{"compound": "Hf2S7Sr3", "space_group": "I4/mmm", "method": "DFT-HSE06", "volume per atom [Å^3/atom]": 24.9}
{"compound": "potassium cobalt trifluoride", "space_group": "P4/mmm", "system": "uniaxial [001] strain of +1.5%", "method": "DFT-PBEsol", "volume per atom [Å^3/atom]": 13.1, "experiment": "unstrained KCoF3 (Pm-3m): volume 13.49 Å³/atom (diffraction)"}
{"compound": "C2FeSc", "space_group": "Amm2", "system": "(001)-plane biaxial strain: +0.8%", "method": "DFT-PBEsol", "volume per atom [Å^3/atom]": 10.4}
{"compound": "TiSn3S6Se2", "space_group": "C2", "method": "SevenNet-l3i5 (machine-learned potential)", "volume per atom [Å^3/atom]": 24.5}
{"compound": "BrCuSSr", "space_group": "P4/nmm", "method": "DFT-r2SCAN", "volume per atom [Å^3/atom]": 23.4}
{"compound": "Pb2SrTe3", "space_group": "Immm", "method": "DFT-r2SCAN", "volume per atom [Å^3/atom]": 36.0}
{"compound": "Heusler InNi2U", "system": "(001)-plane biaxial strain: +1.2%", "method": "r2SCAN+rVV10", "volume per atom [Å^3/atom]": 16.6}
{"compound": "iron monophosphide", "space_group": "I4/mmm", "method": "DFT-PBEsol", "volume per atom [Å^3/atom]": 12.4, "experiment": "FeP (Pna21): volume 11.65 Å³/atom (diffraction)"}
{"compound": "BaCrLi2O4", "space_group": "I-42m", "system": "ferromagnetic alignment", "method": "DFT-r2SCAN", "volume per atom [Å^3/atom]": 13.0}
{"compound": "Ca2Ta2O7", "space_group": "Fd-3m", "system": "-1% uniaxial strain along [110]", "method": "DFT-PBEsol", "volume per atom [Å^3/atom]": 12.8, "experiment": "unstrained Ca2Ta2O7 (Fd-3m): volume 12.67 Å³/atom (diffraction)"}
{"compound": "H3Se2", "space_group": "P1", "system": "1 GPa", "method": "rev-vdW-DF2", "volume per atom [Å^3/atom]": 15.4}
{"compound": "PtTa", "space_group": "Pmma", "method": "r2SCAN+rVV10", "volume per atom [Å^3/atom]": 16.0}
{"compound": "AgCuInPd", "space_group": "Pmm2", "method": "SevenNet-0 (machine-learned potential)", "volume per atom [Å^3/atom]": 16.6}
{"compound": "Na2S4SnZn", "space_group": "I-42m", "method": "SCAN", "volume per atom [Å^3/atom]": 24.6}
{"compound": "ordered Ba0.5Ca0.5Zn", "space_group": "R3m", "method": "DFT-r2SCAN", "volume per atom [Å^3/atom]": 33.6}
{"compound": "GaInO6W", "space_group": "P-31c", "method": "DFT-r2SCAN", "volume per atom [Å^3/atom]": 11.4}
{"compound": "GeNiV6", "space_group": "Pm-3", "method": "DFT-PBEsol", "volume per atom [Å^3/atom]": 12.7}
{"compound": "Co3Ge4Pd", "space_group": "C2/m", "method": "DFT-r2SCAN", "volume per atom [Å^3/atom]": 13.7}
{"compound": "Ag4Al3Cu", "space_group": "P2/m", "method": "DFT-r2SCAN", "volume per atom [Å^3/atom]": 15.7}
{"compound": "YPd2Sb", "space_group": "Fm-3m", "method": "DFT-HSE06", "volume per atom [Å^3/atom]": 19.3}
{"compound": "ordered Sn0.2Ge0.8Se", "space_group": "Immm", "system": "uniaxial [001] strain of +1%", "method": "PET-OMat-S (machine-learned potential)", "volume per atom [Å^3/atom]": 23.9}
{"compound": "ordered GeSe0.5Te0.5", "space_group": "Cm", "system": "(001)-plane biaxial strain: -1.5%", "method": "DFT-r2SCAN", "volume per atom [Å^3/atom]": 25.4}
{"compound": "Co2SnTi", "space_group": "P4/mmm", "system": "(001)-plane biaxial strain: +0.5%", "method": "DFT-r2SCAN", "volume per atom [Å^3/atom]": 14.3, "experiment": "unstrained Co2SnTi (Fm-3m): volume 14.02 Å³/atom (diffraction)"}
{"compound": "ordered Ge3Sn0.5Si1.5C3", "space_group": "Pm", "system": "(001)-plane biaxial strain: +1%", "method": "DFT-r2SCAN", "volume per atom [Å^3/atom]": 14.3}